Simulation summary

PBE predicts that rhombohedral Hf2Zr3N5 (space group R-3m, no. 166) (+1% uniaxial deformation along [010]) has a mean atomic volume of 12 Å³/atom.
r2SCAN gives cubic Ca2Ge (space group Fm-3m, no. 225) a mean atomic volume of 31 Å³/atom. In experiments on Ca2Ge (P63mc), the volume is 31.39 Å³/atom (diffraction).
vdW-DF-C09 predicts that wurtzite AlN (space group P63mc) has a mean atomic volume of 11 Å³/atom. Experiment gives it a volume of 10.43 Å³/atom (diffraction).
PET-MAD-S 1.6 (machine-learned potential) predicts that insoluble anhydrite (CaSO4) has a mean atomic volume of 13 Å³/atom. Experiment gives it a volume of 12.72 Å³/atom (diffraction).
SCAN gives hexagonal Au2AlSn (space group P-6m2, no. 187) (-2.25% uniaxial deformation along [0001]) a mean atomic volume of 20 Å³/atom.
PBEsol gives W4CoNi (space group R-3m) (at 9 GPa) a mean atomic volume of 15 Å³/atom.
SevenNet-0 (machine-learned potential) gives rhombohedral LaNi3 (space group R-3m, no. 166) (at p = 12 GPa) a mean atomic volume of 14 Å³/atom. Measurements on LaNi3 (R-3m) at ambient pressure find a volume of 15.56 Å³/atom (diffraction).
PBE predicts that tetragonal CsY2CAs (space group P4mm, no. 99) has a mean atomic volume of 35 Å³/atom.
PET-OMAD-S (machine-learned potential) predicts that cubic LuAuSn (space group F-43m, no. 216) (+1.6% uniaxial deformation along [001]) has a mean atomic volume of 24 Å³/atom. In experiments on unstrained LuAuSn (F-43m), the volume is 23.58 Å³/atom (diffraction).
SevenNet-0 (machine-learned potential) predicts that monoclinic PtPdNi2Si4 (space group Pm, no. 6) (under biaxial strain of +2% in the (010) plane) has a mean atomic volume of 14 Å³/atom.
revPBE predicts that cubic CoPt (space group Pm-3m, no. 221) has a mean atomic volume of 14 Å³/atom. Measurements on CoPt (P4/mmm) find a volume of 13.34 Å³/atom (diffraction).
PET-OMat-S (machine-learned potential) predicts that tetragonal MnSn2 (space group I4/mcm, no. 140) (+0.5% uniaxial deformation along [100]) has a mean atomic volume of 19 Å³/atom. Experiment gives unstrained MnSn2 (I4/mcm) a volume of 20.13 Å³/atom (diffraction).